Calculated properties

* Hf₂Ti₂NbC₄N (Imm2): DFT (r2SCAN) volume 11.2 Å³/atom
* HfTaC2 (P4/mmm): PET-OMat-S (machine-learned potential) volume 11.8 Å³/atom
* Pd2Au3 (C2/m): PET-OMat-S (machine-learned potential) volume 16.8 Å³/atom
* graphite (C) (P6₃/mmc): rev-vdW-DF2 volume 8.7 Å³/atom [experimental value: volume 8.82 Å³/atom (diffraction)]
* La2OSe2 (Pnma): DFT-PBEsol volume 24.5 Å³/atom
* gallium lutetium scandium oxide (Ga₂LuScO₆) (Cm): MACE-MPA-0 (machine-learned potential) volume 12.2 Å³/atom
* TaCo3 (R-3m): PET-OMat-S (machine-learned potential) volume 12.0 Å³/atom [experimental value: volume 12.21 Å³/atom (diffraction)]
* Al₂AsP (P-4m2): MACE-MPA-0 (machine-learned potential) volume 21.9 Å³/atom
* HInO2 (Pmn21): MACE-MPA-0 (machine-learned potential) volume 10.4 Å³/atom [experimental value: volume 9.80 Å³/atom (diffraction)]
* NbAs2 (C2/m): DFT-PBE volume 18.3 Å³/atom [experimental value: volume 18.01 Å³/atom (295 K, diffraction)]
* HT-clinoenstatite MgSiO₃: MACE-MPA-0 (machine-learned potential) volume 11.2 Å³/atom [experimental value: MgSiO3 (Pbca): volume 10.42 Å³/atom (diffraction)]
* intermetallic PtNi (C2/m): MACE-MPA-0 (machine-learned potential) volume 13.4 Å³/atom
* chalcopyrite LiGaTe₂ (I-42d): DFT (r2SCAN) volume 30.0 Å³/atom
* cadmium zinc sulfide (Cd₂ZnS₃) (C2): DFT (LDA) volume 22.2 Å³/atom
* palladium gallium aluminum germanide (PdGa₂Al₂Ge) (R3m): DFT-PBEsol volume 18.2 Å³/atom
* barium strontium zirconium oxide (BaSrZrO₄) (Cmcm): SevenNet-0 (machine-learned potential) volume 16.8 Å³/atom
* cadmium mercury telluride (CdHgTe₂) (Pmc2₁): PET-OMat-S (machine-learned potential) volume 36.7 Å³/atom
* L10 CuNi (P4/mmm): DFT-PBEsol volume 10.8 Å³/atom
* ScS (Immm): DFT-PBE volume 17.8 Å³/atom [experimental value: ScS (Fm-3m): volume 17.23 Å³/atom (diffraction)]
* Si₂CGe (P3m1): DFT-PBE volume 15.6 Å³/atom
* calcium tin telluride (CaSn₃Te₄) (Pm-3m): PET-MAD-S 1.6 (machine-learned potential) volume 32.4 Å³/atom
* B2 MgAg: PET-MAD-S 1.6 (machine-learned potential) volume 18.0 Å³/atom [experimental value: volume 18.16 Å³/atom (diffraction)]
* Ge5STe4 (Cm): MACE-MPA-0 (machine-learned potential) volume 27.1 Å³/atom
* half-Heusler TiCoSb: PET-OMat-S (machine-learned potential) volume 17.0 Å³/atom